Li2BaSiO4 (I-42m), +2% biaxial strain in the (100) plane
functional: PBEsol+D3(BJ)
energy difference ΔE with respect to the unstrained lattice: 3.923 meV per atom
direction-averaged in-plane stress σ_ip (positive for tension): 2.683 GPa

HfSe2SnTe2 (P3m1, trigonal)
functional: r2SCAN+D3(BJ)
lattice parameter a: 3.905 Å
c: 26.05 Å
ρ_calc: 6.857 g/cc
mean nearest-neighbour (NN) spacing: 2.788 Å
distance from hafnium to the closest atom in its first coordination shell: 2.695 Å
longest center-to-vertex distance in the Hf coordination polyhedron: 2.867 Å

F5GaMg (C2/c, monoclinic)
functional: PBEsol
hole effective mass (harmonic mean over directions): 3.505 m_e

Al2CoMn (P4/mmm, tetragonal)
functional: r²SCAN
remark: doubtful
E_f: -0.33 eV per atom

PdCu4Ga (F-43m)
functional: PBEsol
E_f: -0.06 eV per atom

BGa3P2Sb2 (Cm, monoclinic)
functional: r²SCAN
average volume per atom: 21.8 Å³ per atom

C4H6N6S3 (C2/c, monoclinic)
functional: rVV10
average volume per atom: 11.7 Å³ per atom

C34H44 (P-1, triclinic), P = 3 GPa
functional: r2SCAN+rVV10
average volume per atom: 6.9 Å³ per atom
experiment: C34H44 (P-1) at ambient pressure: volume 8.63 Å³/atom (223 K, diffraction)